DFT results

WSSe (P-6m2) (+1% biaxial strain in the (0001) plane, other dimensions held) was studied in GLLB-SC, where its calculated electronic band gap equals 0.85 eV. Experimentally, WSSe (P3m1) has an optical gap of 1.89 eV (film, 1 layer, 4 K, reflectance contrast and photoluminescence). SnGe7C2 (I-4m2) (+1.5% uniaxial strain along [100]) was studied in LDA (VWN), where its calculated electronic band gap equals 0.00 eV. C10H6B2F4N4 (C2/m) (at 4 GPa) was studied in r2SCAN+rVV10, where its calculated electronic band gap equals 3.75 eV. Within r2SCAN, tetragonal AlS<sub>4</sub>SrV (P4/nbm, No. 125) is found to have a calculated electronic band gap of 0.89 eV. Within MS2, trigonal ordered Ga<sub>0.75</sub>Al<sub>0.25</sub>P<sub>0.25</sub>As<sub>0.75</sub> (P3m1, No. 156) is found to have a calculated electronic band gap of 1.28 eV. Within N12-SX, triclinic C<sub>40</sub>H<sub>60</sub>N<sub>2</sub>O<sub>6</sub> (P-1, No. 2) is found to have a calculated electronic band gap of 1.77 eV. Experimentally, C40H60N2O6 (P-1) has an optical gap of 1.91 eV (film, optical absorption). Within revTPSS, tetragonal CdPd<sub>4</sub>Sb<sub>3</sub>Sr<sub>2</sub> (P-4m2, No. 115) is found to have a calculated electronic band gap of 0.00 eV. triclinic InLi<sub>7</sub> (P-1, No. 2) was studied in PBEsol, where its calculated electronic band gap equals 0.00 eV. tetragonal CGeSn (I4<sub>1</sub>md, No. 109) was studied in TASK, where its calculated electronic band gap equals 0.00 eV. TaNbZr2Ti4As4 (Amm2) was studied in PBEsol, where its calculated electronic band gap equals 0.00 eV. Within HSE06, trigonal Cd<sub>3</sub>Mg<sub>3</sub>S<sub>2</sub>Se<sub>4</sub> (P3m1, No. 156) is found to have a calculated electronic band gap of 2.26 eV. Within sX-LDA, stibnite (antimony sulfide) (-0.75% uniaxial strain along [001]) is found to have a calculated electronic band gap of 1.48 eV. In the lab, unstrained Sb2S3 (orthorhombic, Pnma) shows a band gap of 1.7 eV (300 K). Within SCAN+rVV10, orthorhombic Mo<sub>2</sub>NiW<sub>3</sub> (Amm2, No. 38) (at 8 GPa) is found to have a calculated electronic band gap of 0.00 eV. cubic inverse perovskite Ca<sub>3</sub>GeO (at 1 GPa) was studied in r2SCAN, where its calculated electronic band gap equals 0.22 eV. In the lab, Ca3GeO (Imma) shows an optical gap of 0.8 eV (from a Tauc plot for a direct gap, at room temperature, by diffuse reflectance, on a pressed powder). Within r2SCAN, hexagonal FeGaU (P-62m, No. 189) (remark: doubtful) is found to have a calculated electronic band gap of 0.00 eV. Within HSE06, orthorhombic AgCu<sub>2</sub>GaTe<sub>4</sub> (Pmm2, No. 25) is found to have a calculated electronic band gap of 0.00 eV. orthorhombic Fe<sub>4</sub>MnPd<sub>4</sub>Pt<sub>3</sub> (Pmmm, No. 47) (+3% shear strain between [100] and [010]) was studied in HSE12s (remark: not the ground state), where its calculated electronic band gap equals 0.00 eV. orthorhombic In<sub>5</sub>N<sub>2</sub>Sb<sub>3</sub> (Imm2, No. 44) was studied in MS0, where its calculated electronic band gap equals 0.00 eV. Within HSE06, Pt4Al5In (Cm) is found to have a calculated electronic band gap of 0.00 eV. Within LDA, shandite-type In<sub>2</sub>Ni<sub>3</sub>Se<sub>2</sub> (+0.5% uniaxial strain along [1-100]) is found to have a calculated electronic band gap of 0.00 eV. GaBP2 (P3m1) was studied in HSE03, where its calculated electronic band gap equals 0.61 eV. Within LDA, triclinic C<sub>6</sub>H<sub>12</sub>N<sub>2</sub>O<sub>4</sub> (P-1, No. 2) (at 4 GPa) is found to have a calculated electronic band gap of 2.99 eV. hexagonal CdCeNi (P-62m, No. 189) was studied in HSE06, where its calculated electronic band gap equals 0.00 eV. Within GLLB-SC, triclinic C<sub>6</sub>H<sub>16</sub>B<sub>2</sub>Cl<sub>4</sub>N<sub>2</sub> (P-1, No. 2) is found to have a calculated electronic band gap of 9.51 eV. orthorhombic TeZr<sub>2</sub> (Cmcm, No. 63) (-1.5% biaxial strain in the (010) plane) was studied in HSEsol+SOC, where its calculated electronic band gap equals 0.00 eV. trigonal Ca<sub>3</sub>Ga<sub>3</sub>O<sub>14</sub>SbSi<sub>2</sub> (P321, No. 150) was studied in vdW-DF2, where its calculated electronic band gap equals 3.69 eV. Within HSE06, orthorhombic CoNi<sub>5</sub>Si<sub>3</sub> (Amm2, No. 38) is found to have a calculated electronic band gap of 0.00 eV. trigonal ordered Cd<sub>0.75</sub>Zn<sub>0.25</sub>S<sub>0.75</sub>Te<sub>0.25</sub> (P3m1, No. 156) was studied in CAM-B3LYP, where its calculated electronic band gap equals 3.15 eV. hexagonal CuGa<sub>3</sub>NiPdY<sub>3</sub> (P-6, No. 174) (on the lattice of Y3PdNiCuAl3) was studied in PBEsol, where its calculated electronic band gap equals 0.00 eV. Within LDA, tetragonal AgAl<sub>2</sub>Te<sub>4</sub> (P-42m, No. 111) is found to have a calculated electronic band gap of 0.00 eV. Within HSE06, orthorhombic Ga<sub>2</sub>GeMgN<sub>4</sub> (Amm2, No. 38) is found to have a calculated electronic band gap of 1.72 eV. Within r2SCAN, monoclinic Ru<sub>3</sub>Si<sub>4</sub> (C2/m, No. 12) (on the lattice of Ni3Si4) is found to have a calculated electronic band gap of 0.00 eV.